## ordered Cd₀.₂₅Zn₀.₇₅S₀.₆₂₅Se₀.₃₇₅ (P3m1), (11-20) biaxial strain, ε = +1.5%
MACE-MPA-0 (machine-learned potential) results
energy relative to the unstrained cell: 3.309 meV/atom
mean in-plane stress, positive in tension: 1.534 GPa

## 4H-germanium, (0001) biaxial strain, ε = +2.4%
PET-OMat-S (machine-learned potential) results
energy relative to the unstrained cell: 11.18 meV/atom
mean in-plane stress, positive in tension: 2.975 GPa

## hcp Fe (P63/mmc), -1.5% uniaxial strain along [11-20]
PET-OMAD-S (machine-learned potential) results
volume: 9.7 Å³ per atom
measured: unstrained Fe (Im-3m): volume = 11.64 Å³/atom (10 K, diffraction)

## K₂PbBrF₆ (Fm-3m)
LDA results
volume: 20.1 Å³ per atom